Computed values

Task: estimate the DFT-r2SCAN result for GaNb6Pt in Pm-3 (with the lattice vectors of Mo6PtGa).
Answer: mean distance to the nearest neighbour 2.544 Å and mean distance from the Nb site to its 14 nearest neighbours 2.885 Å

Q: What does DFT-HSE06 give for AlRhRu2 in P2/m?
A: The calculated band gap is 0.00 eV.

Task: estimate the PBEsol+DMFT result for Au2Nb in I4/mmm.
Answer: largest lasting moment of a d shell in the paramagnet 0.159 μB, largest instantaneous moment of a d shell 1.767 μB and mass enhancement of the quasiparticles 1.099

Q: What does DFT-HSE06 give for GaMnSn in I4mm (with the lattice vectors of MnAlSn) (remark: without LO-TO splitting)?
A: The highest zone-center phonon is 269 cm-1.

Task: estimate the DFT-r2SCAN result for AgInMnZn in P4mm (uniaxial [110] strain of -2.25%) (remark: doubtful).
Answer: energy relative to the unstrained cell 2.817 meV/atom and uniaxial stress, positive in tension -1.646 GPa

Task: estimate the DFT-r2SCAN result for Mg2ZrN2 in P-3m1 (-3% uniaxial strain along [0001]) (remark: without LO-TO splitting).
Answer: highest zone-center phonon 496 cm-1

Task: estimate the DFT-r2SCAN result for CSi2Sn in Fmm2 (+1.2% isotropic strain within the (001) plane).
Answer: lattice constant a 3.721 Å, lattice constant b 9.059 Å, lattice constant c 9.002 Å, density 4.091 g/cm³, mean distance to the nearest neighbour 2.004 Å and shortest distance from Si to its first shell of neighbours 1.926 Å

Task: estimate the SevenNet-0 (machine-learned potential) result for Ba3LaO4 in C2/m (-4.5% isotropic strain within the (001) plane).
Answer: lowest optical phonon at the zone centre (negative if imaginary) 44.76 cm⁻¹

Q: What does GW (G0W0@r2SCAN) give for ordered GaTe0.5Se0.5 in P-6m2 (uniaxial [11-20] strain of +2.4%)?
A: The calculated band gap is 1.07 eV.
In experiments on GaTe0.5Se0.5 (alloy, monoclinic, C2/m), the band gap is 1.8 eV (nanostructure, photoluminescence).

Task: estimate the rev-vdW-DF2 result for Ag2HfTe4Zn in I-4.
Answer: calculated band gap 0.89 eV

Q: What does N12 give for In2N4SnZn in I-4?
A: The lowest optical phonon at the zone centre (negative if imaginary) is 127.9 cm⁻¹.

Task: estimate the RPA@r2SCAN result for PtZnF4 in I-4 (remark: doubtful: it includes the strain energy of another functional's geometry).
Answer: formation energy -1.67 eV/atom